## Lu₄N₂TeSSe [Cm]
PBEsol results
polycrystalline shear modulus in the Voigt-Reuss-Hill approximation: 41.75 GPa
E_Hill: 105.3 GPa
max. Γ phonon freq. (computed cell): 667.0 cm-1
energy relative to the composition-weighted average of Lu₄N₂S₂Se and Lu₄N₂Te₂Se in their C2/m forms: 21.92 meV per atom
Voigt-Reuss-Hill Poisson ratio ν_VRH: 0.262
vL (polycrystal): 3.914 km s⁻¹

## CdMg₄SSe₄ [Imm2]
vdW-DF2 results
volume per atom: 28 A^3/atom

## GaNa₂F₅ [P4/mmm]
PBEsol results
remark: doubtful
reciprocal of the direction-averaged inverse hole effective mass: 3.123 mₑ

## Ta2FeCoNi4 [Cmmm]
BEEF-vdW results
volume per atom: 13 A^3/atom

## NiMg₂O₃ [Immm], uniaxial strain ∥ [100]: -0.5%
PBE0-1/3 results
max. Γ phonon freq. (computed cell): 596.6 cm-1
maximum local spin moment: 1.756 μB
energy relative to the unstrained structure: 0.235 meV per atom
σ (uniaxial, tension positive): -1.656 GPa

## SrBaPBr [R3m]
vdW-DF2 results
remark: doubtful
reciprocal of the direction-averaged inverse hole effective mass: 2.074 mₑ

## HgCu₃Ti₄ [I4/mmm]
HSE06 results
max. Γ phonon freq. (computed cell): 300.2 cm-1

## RbCsSb₂STe₃ [P1]
PET-MAD-S 1.6 (machine-learned potential) results
enthalpy of formation: -0.7 eV per atom

## Pd₂In₄LiSr [Immm]
PET-OMat-S (machine-learned potential) results
lowest ω_opt(Γ) (< 0 if imaginary): 70.45 cm-1

## Al₄AsSe₃ [I4/mmm]
SevenNet-0 (machine-learned potential) results
remark: without LO-TO splitting
highest optical phonon frequency at Γ: 198 cm-1

## LuFrSe₂ [P6₃/mmc]
PET-MAD-S 1.6 (machine-learned potential) results
elastic stiffness constant C44: 14.31 GPa
Voigt-Reuss-Hill Poisson ratio ν_VRH: 0.257
vL (polycrystal): 2.907 km s⁻¹
speed of sound (shear waves, polycrystal): 1.662 km s⁻¹
Debye temperature derived from elastic moduli: 172.2 K

## Mn4Al3Si [P4/mmm], +1.5% biaxial strain in the (001) plane
LDA results
net magnetic moment μ: 0.7 Bohr magnetons per atom

## ZnCoRhTa [I-4m2], at 5 GPa
optB86b-vdW results
volume per atom: 13 A^3/atom

## Nb2Cr3Mo [R-3m], -1% biaxial strain in the (0001) plane
r²SCAN results
remark: without LO-TO splitting
highest optical phonon frequency at Γ: 398 cm-1

## AlZn₂LiSe₄ [I-4]
HSE06 results
conduction-band effective mass: 0.19 mₑ

## KTlO2 [P63/mmc]
r2SCAN+D3(BJ)-ATM results
remark: without LO-TO splitting
highest optical phonon frequency at Γ: 446 cm-1

## Cu₈Ru [I4/mmm]
GFN1-xTB (tight binding) results
volume per atom: 14 A^3/atom

## Cu₄AgLi₅ [Cmmm], uniaxial strain ∥ [100]: -1.5%
r²SCAN results
volume per atom: 14 A^3/atom

## Bi2ScAlO6 [R3], +0.75% biaxial strain in the (0001) plane
N12-SX results
theoretical minimum direct band gap: 4.356 eV

## ZrSi2 [Cmmm]
r2SCAN+rVV10 results
volume per atom: 17 A^3/atom
expt.: ZrSi2 (Cmcm): volume 16.71 Å³/atom (diffraction)

## TaRb₂FrO₄ [I-42m]
r2SCAN+D3(BJ)-ATM results
theoretical bandgap energy: 4.0 eV

## WZn₃N₄ [I-42m]
r²SCAN results
theoretical bandgap energy: 2.5 eV
expt.: WZn3N4 (Pmn21): band gap 4.0 eV (powder, diffuse reflectance)

## wurtzite CdS [P6₃mc], uniaxial strain ∥ [1-100]: -0.75%
HISS+SOC results
theoretical minimum direct band gap: 2.666 eV
energy relative to the unstrained structure: 0.250 meV per atom
σ (uniaxial, tension positive): -0.415 GPa
expt.: unstrained CdS (greenockite, P63mc): band gap 2.4 eV

## GaAlNP [R3m], -1% biaxial strain in the (0001) plane
TM results
energy relative to the unstrained structure: 2.187 meV per atom
average in-plane normal stress (+ tensile, − compressive): -2.257 GPa

## Pt₂TiLaGe₂ [P-3m1]
SevenNet-l3i5 (machine-learned potential) results
polycrystalline shear modulus in the Voigt-Reuss-Hill approximation: 24.92 GPa
E_Hill: 69.78 GPa
elastic stiffness constant C11: 188.1 GPa
elastic stiffness constant C12: 125.0 GPa
elastic stiffness constant C13: 82.75 GPa
elastic stiffness constant C33: 129.6 GPa

## ordered KSe₀.₇₅S₀.₂₅ [P3m1]
MACE-MPA-0 (machine-learned potential) results
volume per atom: 35 A^3/atom

## LaAcCs₂TeS₃ [Pm]
HSE06 results
theoretical bandgap energy: 2.7 eV

## Ca₂SrNAs [P4/mmm]
PBEsol results
lowest ω_opt(Γ) (< 0 if imaginary): 14.98 cm-1

## ordered CdS₀.₈Se₀.₂ [R3m], at 2 GPa
HSE06 results
lowest ω_opt(Γ) (< 0 if imaginary): 26.43 cm-1

## rhombohedral BiAlO3 [R3c]
r2SCAN+D3(BJ) results
lowest ω_opt(Γ) (< 0 if imaginary): 79.88 cm-1
direction-averaged optical dielectric constant: 5.498
isotropically averaged refractive index n(λ → ∞): 2.345
Δn (ne − no): -0.059

## Ni₅Ir [Cmmm], biaxially strained by -2.25% in the (010) plane
r2SCAN+rVV10 results
net magnetic moment μ: 0.8 Bohr magnetons per atom

## AlNaSe₂ [I4/mcm]
r²SCAN results
direction-averaged optical dielectric constant: 4.982
isotropically averaged refractive index n(λ → ∞): 2.232
Δn (ne − no): 0.189